H9Si3N (P-1): theory against experiment

### Volume
| source | value | notes |
|---|---|---|
| r²SCAN+rVV10 | 11.42 Å³/atom | calculated |
| expt. | 12.51 Å³/atom | diffraction |